{"compound": "La₃Al₃Si (010)", "space_group": "Imm2", "system": "11.0 Å thick", "method": "r2SCAN", "density of states N(E) averaged over approximately EF ± 0.2 eV [states/eV per atom]": 0.768}
{"compound": "Nb₈Mo (110)", "space_group": "I4/mmm", "system": "13.8 Å thick", "method": "r2SCAN+SOC", "remark": "doubtful: it includes the strain energy of another functional's geometry", "surface energy σ [J/m²]": 2.26}
{"compound": "PbHfO₃ (lead hafnate)", "space_group": "P2₁/m", "system": "Sb replacing Pb, 25% Sb doping", "method": "HSE06", "theoretical widest DOS gap near the Fermi level EF [eV]": 2.237, "theoretical gap between the highest occupied and lowest unoccupied levels [eV]": 0.000, "experiment": "undoped PbHfO3 (perovskite, Pbam): band gap 3.4 eV (optical measurement)"}
{"compound": "Co₃Cu₂", "space_group": "Cm", "system": "neutral Co vacancy (site 6 of 6), copper-rich, 30 atoms/cell", "method": "HSE06", "remark": "doubtful: it includes the strain energy of another functional's geometry", "formation energy E_f [eV]": 0.72}
{"compound": "Sr₄Zn₃Ge", "space_group": "Pmm2", "system": "neutral native Zn interstitial, 32-atom host supercell, chemical potentials taken from the elemental phases", "method": "r2SCAN", "formation energy E_f [eV]": 0.51}
{"compound": "In₅AlAs₆", "space_group": "Pm", "method": "r2SCAN", "theoretical widest DOS gap near the Fermi level EF [eV]": 0.406, "theoretical gap between the highest occupied and lowest unoccupied levels [eV]": 0.406}
{"compound": "Ti2RuNiSb2", "space_group": "I-42d", "system": "(110) surface, 8.5 Å film", "method": "HISS", "conduction band minimum below the vacuum level [eV]": 3.77}
{"compound": "Sb₂SnSe₅", "space_group": "P1", "system": "neutral Se-on-Sb antisite defect (site 1 of 2), 32-atom host supercell, chemical potentials taken from the elemental phases", "method": "MACE-MPA-0+D3(BJ) (machine-learned potential)", "formation energy E_f [eV]": 0.96}
{"compound": "Zr₆Ru₂Li₃Zn", "space_group": "I4mm", "method": "PET-OMAD-S (machine-learned potential)", "V/N [Å³ per atom]": 17.6}
{"compound": "Zr₃AlS", "space_group": "Cmcm", "system": "neutral S-on-Al antisite defect, calculated in a cell of 30 atoms", "method": "r2SCAN+SOC", "density of states N(E) averaged over approximately EF ± 0.4 eV [states/eV per atom]": 0.570}
{"compound": "Pt₂CuAl₃", "space_group": "P4̄m2", "system": "Pd replacing Pt, on 1 of 8 sublattice sites", "method": "vdW-DF2", "density of states N(E) averaged over approximately EF ± 0.4 eV [states/eV per atom]": 0.418}
{"compound": "Ag₂FeSiS₄", "space_group": "Pc", "method": "HSE06", "largest on-site spin moment [μ_B]": 3.417}